| formula | space group | functional | cell volume per atom [Å³ per atom] | experiment |
|---|---|---|---|---|
| ordered BiSbS0.5TeSe1.5 | Pm, No. 6 | PBE+D3(BJ) | 28.7 | - |
| calcium diantimonide (CaSb2) | Cmcm, No. 63 | SevenNet-l3i5 (machine-learned potential) | 29.2 | - |
| SrZn5 | P6/mmm | DFT (r2SCAN) | 18.2 | SrZn5 (Pnma): volume = 19.59 Å³/atom (diffraction) |
| Al1 As5 Ga3 In2 P1 | P1, No. 1 | DFT (LDA) | 23.4 | - |
| Cd2HgZn2Te5 | Cm | MACE-MPA-0 (machine-learned potential) | 33.9 | - |
| hcp cadmium | - | DFT (PBE) | 23.2 | volume = 21.59 Å³/atom (diffraction) |
| Ge1 In2 Te4 | R-3m, No. 166 | r2SCAN+rVV10 | 30.2 | - |
| ordered In0.5Al0.5Sb | I-42d, No. 122 | DFT (PBEsol) | 31.8 | - |
| diamond-cubic Ge | Fd-3m | DFT (PBE) | 24.0 | volume = 22.63 Å³/atom (298 K, diffraction) |
| Y2Sc3N5 | Immm | MACE-MPA-0 (machine-learned potential) | 12.9 | - |
| C1 Ge2 Si7 | Cm, No. 8 | GFN1-xTB (tight binding) | 19.8 | - |
| C1 N1 Nb1 Zr1 | P3m1, No. 156 | DFT (PBE) | 11.7 | - |
| Nb3Mn8Al | P3m1 | SevenNet-0 (machine-learned potential) | 13.0 | - |
| ordered Hf0.5Zr0.5O2 | Pmmn, No. 59 | DFT (PBE) | 11.4 | - |
| ordered CaSe0.5Te0.5 | R-3m, No. 166 | DFT (LDA) | 27.2 | - |
| ordered In0.25Ga0.25Al0.5Sb | I-42m, No. 121 | DFT (PBEsol) | 30.3 | - |
| ordered In0.25Ga0.75P0.75As0.25 | P1, No. 1 | GFN1-xTB (tight binding) | 23.4 | - |
| L12 LaPb3 | Pm-3m, No. 221 | DFT (r2SCAN) | 30.2 | volume = 30.16 Å³/atom (diffraction) |
| TiGeSi | Fdd2 | DFT (r2SCAN) | 14.9 | - |
| AlIn2Ga3Sb6 | P31m | PET-OMAD-S (machine-learned potential) | 30.6 | - |
| F3 Lu2 N3 Y2 | Pm, No. 6 | PET-MAD-S 1.6 (machine-learned potential) | 14.4 | - |
| Al5 As4 Ga1 Sb2 | P1, No. 1 | PET-OMat-S+D3(BJ) (machine-learned potential) | 24.8 | - |
| Ge1 Sb2 Se2 Te2 | R3m, No. 160 | rev-vdW-DF2 | 27.7 | - |
| Pb2MoWO8 | I-4 | LAK | 15.3 | - |
| CuPt-ordered In0.5Ga0.5Sb | - | DFT (PBE) | 33.3 | - |
| ordered PdTe0.75Se0.25S | P1, No. 1 | DFT (PBEsol) | 22.2 | - |
| ST12 silicon | - | SCAN | 18.1 | Si (Fd-3m): volume = 20.02 Å³/atom (300 K, diffraction) |
| cesium oxide (Cs2O) | R-3m, No. 166 | DFT (PBE) | 39.2 | volume = 33.10 Å³/atom (diffraction) |
| ordered NbAs0.5P0.5 | Pc, No. 7 | DFT (PBEsol) | 16.3 | - |
| Ga2 Li6 Zn1 | C2/m, No. 12 | PET-OMat-S (machine-learned potential) | 17.7 | - |
| GaAl2As2Sb | Imm2 | PET-OMat-S+D3(BJ) (machine-learned potential) | 24.7 | - |
| B2 rubidium iodide | - | PBEsol+D3 | 41.3 | RbI (Fm-3m): volume = 49.47 Å³/atom (diffraction) |